When kesterite Ag₂ZnSnTe₄ (+2.25% biaxial strain in the (001) plane) is calculated with SOGGA (remark: without LO-TO splitting), the highest zone-center phonon frequency is 179 cm⁻¹.
We ran hybrid DFT (HSE06) on TaZnBi (I4/mmm) (remark: without LO-TO splitting) and found that its highest zone-center phonon frequency is 180 cm⁻¹.
We ran rev-vdW-DF2 on CrSi₂ (Fddd) (remark: without LO-TO splitting) and found that its highest zone-center phonon frequency is 491 cm⁻¹. Measurements on CrSi2 (P6422) find a highest zone-centre phonon of 456 cm⁻¹ (single crystal, 295 K, circularly polarised Raman).
We ran DFT (PBEsol) on MgZnPb₂As₄ (I4̄) (+1.2% uniaxial strain along [100]) (remark: without LO-TO splitting) and found that its highest zone-center phonon frequency is 296 cm⁻¹.